DFT results

compound & symmetry & measured & theory & result \\
\hline
chalcopyrite As$_{2}$BeSn & I$\bar{4}$2d & - & DFT-HSE06 & calculated smallest direct band-gap energy E$_{g}$,dir 1.55 eV \\
Li2SnS3 & C2/c & band gap = 2.38 eV (monoclinic) & DFT-HSE06 & calculated smallest direct band-gap energy E$_{g}$,dir 2.35 eV \\
CoPS & Pbca & - & DFT-r2SCAN & calculated smallest direct band-gap energy E$_{g}$,dir 1.42 eV \\
cubic magnesium sulphide (MgS) & F$\bar{4}$3m & - & DFT-HSE06 & calculated smallest direct band-gap energy E$_{g}$,dir 4.57 eV \\
anti-Ruddlesden-Popper Sr4Sb2O & I4/mmm & - & DFT-HSE06 & calculated smallest direct band-gap energy E$_{g}$,dir 1.71 eV \\
half-Heusler AuScSn & F$\bar{4}$3m & - & DFT-HSE06 & calculated smallest direct band-gap energy E$_{g}$,dir 1.68 eV \\
rhombohedral AcNaS$_{2}$ & R$\bar{3}$m & - & DFT-HSE06 & calculated smallest direct band-gap energy E$_{g}$,dir 3.96 eV \\
orthorhombic AlCa$_{3}$Sb$_{3}$ & Pnma & band gap = 0.65 eV & DFT-HSE06 & calculated smallest direct band-gap energy E$_{g}$,dir 0.81 eV; calculated band gap with SOC 0.60 eV \\
half-Heusler RhScTe & - & - & DFT-HSE06 & calculated smallest direct band-gap energy E$_{g}$,dir 1.06 eV \\
natroxalate (disodium oxalate) & - & - & DFT-HSE06 & calculated smallest direct band-gap energy E$_{g}$,dir 5.18 eV \\
orthorhombic indium vanadate & - & - & DFT-HSE06 & calculated smallest direct band-gap energy E$_{g}$,dir 4.70 eV; calculated band gap with SOC 4.70 eV \\
Mg3N2 & Pn-3m & Mg3N2 (Ia-3): band gap = 2.8 eV & DFT-HSE06 & calculated smallest direct band-gap energy E$_{g}$,dir 2.40 eV \\
rhombohedral BiGeTe$_{3}$ & R$\bar{3}$ & - & DFT-HSE06 & calculated smallest direct band-gap energy E$_{g}$,dir 0.83 eV \\
cubic CaF$_{6}$Sn & Fm$\bar{3}$m & - & DFT-HSE06 & calculated smallest direct band-gap energy E$_{g}$,dir 8.14 eV \\
rhombohedral MnO$_{6}$Ti$_{2}$Zn & R3 & - & DFT-HSE06 & calculated smallest direct band-gap energy E$_{g}$,dir 3.58 eV; volumetric mass density 4.90 g cm⁻³; formation energy ΔE$_{cp}$ relative to the most competing phases 16 meV per atom \\
orthorhombic BeO$_{3}$Zn$_{2}$ & Imm2 & - & DFT-HSE06 & calculated smallest direct band-gap energy E$_{g}$,dir 3.57 eV; volumetric mass density 5.22 g cm⁻³; formation energy ΔE$_{cp}$ relative to the most competing phases 76 meV per atom \\
rhombohedral BaTe$_{2}$Tl$_{2}$ & R$\bar{3}$m & - & DFT-HSE06 & calculated smallest direct band-gap energy E$_{g}$,dir 2.22 eV; calculated band gap with SOC 1.56 eV \\
sulvanite copper niobium sulfide & P$\bar{4}$3m & - & DFT-HSE06 & calculated smallest direct band-gap energy E$_{g}$,dir 3.11 eV \\
alpha-Al2O3 & R-3c & band gap = 8.8 eV (α (sapphire)), density = 3.97 g/cm³ (α, theoretical density) & DFT-HSE06 & calculated smallest direct band-gap energy E$_{g}$,dir 8.16 eV; volumetric mass density 4.00 g cm⁻³; formation energy ΔE$_{cp}$ relative to the most competing phases -342 meV per atom \\
scheelite-type calcium selenate & - & - & DFT-HSE06 & calculated smallest direct band-gap energy E$_{g}$,dir 5.83 eV \\
orthorhombic calcium pyroantimonate (Ca$_{2}$Sb$_{2}$O$_{7}$) & Imma & - & DFT-r2SCAN & calculated smallest direct band-gap energy E$_{g}$,dir 3.03 eV \\
monoclinic AgGaO$_{8}$S$_{2}$ & C2/m & - & DFT-HSE06 & calculated smallest direct band-gap energy E$_{g}$,dir 5.06 eV \\
chalcopyrite CuGaSe2 & I-42d & band gap = 1.7 eV (experimental value quoted from Samanta), density = 5.56 g/cm³ (chalcopyrite) & DFT-HSE06 & calculated smallest direct band-gap energy E$_{g}$,dir 1.36 eV; volumetric mass density 5.46 g cm⁻³; formation energy ΔE$_{cp}$ relative to the most competing phases -93 meV per atom \\
orthorhombic CaMoO$_{3}$ & - & - & DFT-HSE06 & calculated smallest direct band-gap energy E$_{g}$,dir 1.28 eV \\
monoclinic ordered K$_{0.25}$Na$_{0.75}$AlSiO$_{4}$ & P2$_{1}$ & - & DFT-HSE06 & calculated smallest direct band-gap energy E$_{g}$,dir 6.55 eV \\
Li4Ca3Si2N6 & C2/m & - & DFT-HSE06 & calculated smallest direct band-gap energy E$_{g}$,dir 3.60 eV \\
orthorhombic Cu$_{2}$KS$_{4}$Ta & Ama2 & - & r2SCANh & calculated smallest direct band-gap energy E$_{g}$,dir 2.96 eV; volumetric mass density 4.15 g cm⁻³; formation energy ΔE$_{cp}$ relative to the most competing phases -5 meV per atom \\
triclinic Mn$_{3}$NiO$_{12}$Y$_{4}$ & P$\bar{1}$ & - & r2SCANh & calculated smallest direct band-gap energy E$_{g}$,dir 1.42 eV; volumetric mass density 5.84 g cm⁻³; formation energy ΔE$_{cp}$ relative to the most competing phases 10 meV per atom \\
CaC5H2O4N2·H2O & P21/c & - & DFT-HSE06 & calculated smallest direct band-gap energy E$_{g}$,dir 3.90 eV \\
chalcopyrite As$_{2}$BeSi & - & - & DFT-HSE06 & calculated smallest direct band-gap energy E$_{g}$,dir 1.66 eV \\
tetragonal lithium carbodiimide (Li$_{2}$CN$_{2}$) & I4/mmm & - & DFT-HSE06 & calculated smallest direct band-gap energy E$_{g}$,dir 4.88 eV \\
rhombohedral C$_{2}$FeMgO$_{6}$ & R$\bar{3}$ & - & DFT-HSE06 & calculated smallest direct band-gap energy E$_{g}$,dir 3.73 eV \\